Simulation summary

Within DFT-HSE06, V3Te [Pm-3n] is found to have a calculated Eg of 0.00 eV. CdCl2-type MgCl2 was studied in PBEsol+D3, where its orientationally averaged effective hole mass (harmonic average) equals 1.069 m₀. Within LAK, the neutral magnesium vacancy (site 4 of 4) in Mg4CdTe5 [Cm] (30-atom cell) is found to have a calculated width of the largest electronic gap close to EF of 2.306 eV and a calculated energy gap between occupied and unoccupied states of 0.000 eV. chalcopyrite CuGaSe2 [I-42d] was studied in PBE0, where its calculated width of the largest electronic gap close to EF equals 2.124 eV and its calculated energy gap between occupied and unoccupied states equals 2.124 eV. Measurements on it find a band gap of 1.7 eV (experimental value quoted from Samanta). Mg4Sn3GeN8 [P1] was studied in DFT-PBEsol, where its volume per atom equals 13.4 Å3/atom. Within MGGAC, the (100) surface of VWRu [P4/nmm] (4.5 Å film) (remark: doubtful) is found to have a density of electronic states g(E) within roughly 0.2 eV on either side of the Fermi level of 0.718 states/eV per atom, a spin polarization near EF of 13.89 % and a largest atomic spin magnetic moment of 1.638 μB. Within PBEsol+DMFT, the (001) surface of AgCuF3 [Pnma] (5.5 Å film) is found to have a highest long-lived on-site d-electron moment in the paramagnetic (PM) phase of 0.954 μB and a maximum short-time (τ = 0) d-shell moment of 0.983 μB. Within PET-OMat-S+D3(BJ) (machine-learned potential), Hf2TiS5Se [Cm] is found to have a lowest zone-centre optic mode frequency (negative when imaginary) of -60.16 cm⁻¹. Within DFT-r2SCAN, a vanadium dopant on a ruthenium site in Ba2LaRuO6 [R-3] (1 in 4) (remark: not the ground state) is found to have a total spin moment ms of the cell of 9 μB and a largest atomic spin magnetic moment of 1.811 μB. A selenium dopant on an arsenic site (next to 3 Ga and 1 In) in InGa3N2As2 [Pm] (1 in 8) was studied in BEEF-vdW, where its density of electronic states g(E) within roughly 0.4 eV on either side of the Fermi level equals 0.084 states/eV per atom. Within MS-PBEl, a magnesium dopant on an indium site in Ti3In [Pm-3n] (1 in 8) (remark: doubtful: it includes the strain energy of another functional's geometry) is found to have a substitutional energy of 1.72 eV. The (010) surface of Al2MnWO8 [Cmmm] (9.7 Å film) was studied in DFT-r2SCAN, where its mean nearest-neighbor separation equals 1.856 Å, its film thickness measured between the outermost atomic centers equals 8.963 Å and its minimum nearest-neighbour distance equals 1.795 Å. Within r2SCAN+rVV10, a neutral Ir-on-Ta antisite in TaIrCo6 [P4/mmm] (32-atom cell) is found to have a density of electronic states g(E) within roughly 0.4 eV on either side of the Fermi level of 0.920 states/eV per atom, a spin polarization near EF of -47.41 %, a total spin moment ms of the cell of 41.67 μB and a largest atomic spin magnetic moment of 1.946 μB. the (10-10) RbNiBr3 surface [P63/mmc] (6.3 Å film) was studied in DFT-PBEsol (remark: not the ground state), where its net magnetization equals 0.40 μB/atom. Within PBEsol+SOC, a tungsten dopant on a nickel site in hexagonal perovskite BaNiO3 (1 in 6) is found to have a total spin moment ms of the cell of 1.999 μB, a largest atomic spin magnetic moment of 0.627 μB and a max. abs. orbital moment on a single atom of 0.043 μB. Within vdW-DF3-opt1, the (110) surface of MgTaIr2 [P4/mmm] (4.2 Å film) is found to have a work function Φ of 4.54 eV. Within DFT-PBEsol, the (10-10) surface of Y2Zn6Ge3 [P-62m] (12.9 Å film) is found to have a density of electronic states g(E) within roughly 0.2 eV on either side of the Fermi level of 0.384 states/eV per atom. Within DFT-r2SCAN, a tin dopant on an iron site in epsilon-FeSi [P213] (6.25% Sn) (remark: doubtful: the moment doesn't fit the electron count, so bands are partly filled on this k-mesh) is found to have a total spin moment ms of the cell of 10.38 μB and a largest atomic spin magnetic moment of 1.209 μB. Within rVV10, a lead dopant on an arsenic site in AsP [P21/m] (1 in 16) is found to have a length of lattice vector a of 4.425 Å, a unit-cell parameter b of 3.509 Å, a lattice parameter c of 6.147 Å, a mean distance between the dopant and its 3 nearest neighbours of 2.827 Å and a change in average atomic volume of 1.003 %. Within HSE12, an arsenic dopant on an antimony site in Sc4SbTe3 [Cmmm] (1 in 4) is found to have a density of electronic states g(E) within roughly 0.4 eV on either side of the Fermi level of 0.449 states/eV per atom. Within DFT-r2SCAN, a neutral Co vacancy (next to 8 Co and 4 Cr) in CrCo3 [P4/mmm] (32-atom cell, Co-rich) is found to have an E_f of 1.96 eV. The (010) surface of Sc3As2S [Immm] (10.7 Å film) was studied in AM05 (remark: doubtful), where its density of electronic states g(E) within roughly 0.2 eV on either side of the Fermi level equals 0.264 states/eV per atom. Ru2Co3Ni2 [R3m] was studied in DFT-PBEsol, where its density of electronic states g(E) within roughly 0.2 eV on either side of the Fermi level equals 1.427 states/eV per atom, its spin polarization near EF equals -30.64 % and its largest atomic spin magnetic moment equals 1.413 μB. Within DFT-PBEsol, the (110) surface of Pt3Ag7 [Pmm2] (9.2 Å film) is found to have a γ_surf of 1.22 J m⁻².